{"compound": "orthorhombic CaCoRh2O5", "space_group": "Cmcm, no. 63", "method": "r2SCAN+U", "remark": "the magnetic order is undecided", "maximum magnetic moment on an individual atom [Bohr magnetons]": 2.52, "μ_0M_s [T]": 0.00, "magnetic energy difference ΔE = E_other − EFM (lowest-energy other order) [meV per magnetic atom]": 0.0}
{"compound": "HgZnTe2", "space_group": "Pna21", "method": "derived from AMSET without the carriers' screening of phonons (r2SCAN's bands fitted to HSE06's, with spin-orbit coupling), and from the phonons' Boltzmann equation (r2SCAN)", "maximum p-type thermoelectric figure of merit at 600 K (κL scaled from 300 K)": 0.79}
{"compound": "orthorhombic YTa2NbO6", "space_group": "Cmcm, no. 63", "method": "PBEsol", "net magnetic moment μ [μB/atom]": 0.0}
{"compound": "trigonal InWO4", "space_group": "P-3m1, no. 164", "method": "TASK", "calculated TASK lowest direct band gap minus fundamental band gap [eV]": 0.07}
{"compound": "monoclinic ordered Hg0.25Cd0.75GaAsS", "space_group": "Pm, no. 6", "method": "r2SCAN+rVV10", "net magnetic moment μ [μB/atom]": 0.0}
{"compound": "triclinic PaTa2B3O12", "space_group": "P-1, no. 2", "method": "r²SCAN", "compression modulus [GPa]": 263}
{"compound": "orthorhombic Ca2Nb2O7 (calcium pyroniobate)", "space_group": "Pna21, no. 33", "method": "r²SCAN", "lowest principal piezoelectric d coefficient (E ∥ polar axis) [pC/N]": -10.0, "maximum thickness-shear electromechanical coupling coefficient k² [%]": 29.3, "max. clamped-film piezoelectric constant e31,f [C/m²]": 6.63, "maximum energy harvesting figure of merit e31,f²/ε [GPa]": 41.9}
{"compound": "CaMg2N2", "space_group": "P-3m1", "system": "temperature: 300", "method": "r²SCAN", "lattice thermal conductivity along the most conductive direction at 300 K (BTE, r2SCAN) [W/(m·K)]": 16.74, "isotopically pure average lattice thermal conductivity at 300 K (r2SCAN, BTE) [W/(m·K)]": 16.04, "four-phonon scattering fraction for heat-carrying modes at 300 K from the Boltzmann transport equation with r2SCAN [%]": 6.3, "cutoff MFP giving half of the total lattice thermal conductivity at 300 K by the BTE with the r2SCAN meta-GGA [nm]": 27.0, "κL along a at 300 K (BTE, r2SCAN) [W/(m·K)]": 16.74, "component of the lattice thermal conductivity tensor along b at 300 K (DFT-r2SCAN, BTE) [W/(m·K)]": 16.74}
{"compound": "tetragonal PbU2O2", "space_group": "I4/mmm, no. 139", "method": "r²SCAN", "net magnetic moment μ [μB/atom]": 0.0}
{"compound": "sillimanite (Al2SiO5)", "space_group": "Pnma, no. 62", "system": "temperature: 300", "method": "r²SCAN", "κph ∥ c (300 K, BTE, r2SCAN) [W/(m·K)]": 28.39, "experiment": "thermal conductivity 9.092 W/(m K) (sillimanite, 298 K)"}
{"compound": "tetragonal GdYO2Te", "space_group": "I4mm, no. 107", "method": "r²SCAN", "formation energy per atom [eV atom⁻¹]": -3.2}
{"compound": "tetragonal ordered Hg0.5Zn0.5O", "space_group": "I-42d, no. 122", "method": "r2SCAN+rVV10", "formation energy per atom [eV atom⁻¹]": -1.0}
{"compound": "MgGeN2", "space_group": "Pca21", "method": "r2SCAN+rVV10", "density [g/cc]": 4.45, "signed distance to the hull of all other phases (positive above) [meV atom⁻¹]": 15, "cohesive energy (E_coh) [eV atom⁻¹]": 4.64, "experiment": "MgGeN2 (Pna21): density 4.41 g/cm³ (X-ray density, X-ray powder diffraction)"}
{"compound": "trigonal AgGaAl", "space_group": "P3m1, no. 156", "method": "r²SCAN", "shear modulus of elasticity [GPa]": 40, "modulus of elasticity in tension [GPa]": 104}
{"compound": "monoclinic Ti2Si2O7", "space_group": "C2/m, no. 12", "method": "r2SCAN+U", "calculated smallest direct band-gap energy Eg,dir [eV]": 2.08}
{"compound": "Ca3BeO", "space_group": "Pm-3m", "method": "r²SCAN", "cell volume per atom [Å³/atom]": 22}
{"compound": "hexagonal KCl (muriate of potash)", "space_group": "P63/mmc, no. 194", "method": "r²SCAN", "cell volume per atom [Å³/atom]": 31, "experiment": "KCl (Fm-3m): volume 31.08 Å³/atom (298 K, diffraction)"}
{"compound": "tetragonal MgSnP2", "space_group": "I-42d, no. 122", "method": "HSE06", "calculated E_gap [eV]": 2.1}
{"compound": "tetragonal ordered Hf0.75Ti0.25SiO4", "space_group": "P-4m2, no. 115", "method": "HSE06", "calculated SOC-corrected band gap [eV]": 4.23, "density [g/cc]": 6.26, "signed distance to the hull of all other phases (positive above) [meV atom⁻¹]": 56}
{"compound": "orthorhombic ScSbS3", "space_group": "Pnma, no. 62", "method": "r2SCAN+D4", "cell volume per atom [Å³/atom]": 23}
{"compound": "triclinic TlH2PO4 (thallous dihydrogen phosphate)", "space_group": "P-1, no. 2", "method": "r2SCAN+rVV10", "density [g/cc]": 4.98, "signed distance to the hull of all other phases (positive above) [meV atom⁻¹]": -15, "cohesive energy (E_coh) [eV atom⁻¹]": 4.44, "experiment": "TlH2PO4 (phase not stated): density 4.726 g/cm³ (monoclinic)"}
{"compound": "TiNb3", "space_group": "Immm", "method": "PBEsol", "logarithmic average phonon frequency ω_log [meV]": 14.5, "London penetration depth λL in the clean limit [nm]": 48, "intrinsic coherence length ξ0 [nm]": 12, "relative width of the superconducting gap distribution on the Fermi surface [%]": 22, "λ⟨ω²⟩ [meV²]": 397}
{"compound": "HfGaSb", "space_group": "P4/nmm", "method": "r2SCAN+rVV10", "formation energy per atom [eV atom⁻¹]": -0.4}
{"compound": "CuCdAuSiTe4", "space_group": "Pc", "method": "Boltzmann equation in r2SCAN+rVV10", "off-diagonal fraction κOD/κL at 300 K (BTE, r2SCAN) [%]": 25.34, "anisotropy factor κ_lat(max)/κ_lat(min) at T = 300 K from the BTE with the r2SCAN meta-GGA": 1.33, "worst-direction phonon thermal conductivity kph at 300 K (Boltzmann transport, r2SCAN) [W/(m·K)]": 0.42, "mean phonon Γ/ω at 300 K (r2SCAN BTE) [%]": 6.24, "average lattice thermal conductivity at 300 K from the Boltzmann transport equation with r2SCAN [W/(m·K)]": 0.47}
{"compound": "cubic Ta3Ru", "space_group": "Fm-3m, no. 225", "system": "(2 1 1) face", "method": "r²SCAN", "workfunction [eV]": 4.0}
{"compound": "orthorhombic TlIn3S3", "space_group": "Pnnm, no. 58", "system": "temperature: 600, bands: hse06, carriers: electrons, doping: 19", "method": "strained cells' stresses (r2SCAN)", "longitudinal modulus M passed to AMSET [GPa]": 54}
{"compound": "orthorhombic ordered Sn0.5Ge0.5S", "space_group": "Pmn21, no. 31", "method": "rev-vdW-DF2", "density [g/cc]": 4.67, "signed distance to the hull of all other phases (positive above) [meV atom⁻¹]": 8}
{"compound": "monoclinic Si5C2N4", "space_group": "Cm, no. 8", "system": "(1 0 1) face", "method": "r²SCAN", "surface energy γ [J m⁻²]": 2.8}
{"compound": "half-Heusler MnIrSn", "system": "(1 1 0) face", "method": "r²SCAN", "surface energy γ [J m⁻²]": 1.3}
{"compound": "trigonal In2Se (diindium selenide)", "space_group": "P-3m1, no. 164", "system": "spin-orbit: if heavy", "method": "r²SCAN", "r2SCAN resistivity of a square wire of width 8 nm at 300 K, including any spin-orbit correction [μΩ·cm]": 52.8}
{"compound": "tetragonal La2Bi", "space_group": "I4/mmm, no. 139", "method": "r2SCAN+rVV10", "density [g/cc]": 7.94, "signed distance to the hull of all other phases (positive above) [meV atom⁻¹]": -32, "cohesive energy (E_coh) [eV atom⁻¹]": 4.58, "DOS at the Fermi level [per eV per atom]": 0.80}
{"compound": "trigonal Sc4Hf2Tc3Al3", "space_group": "P-3m1, no. 164", "method": "r²SCAN", "cell volume per atom [Å³/atom]": 18}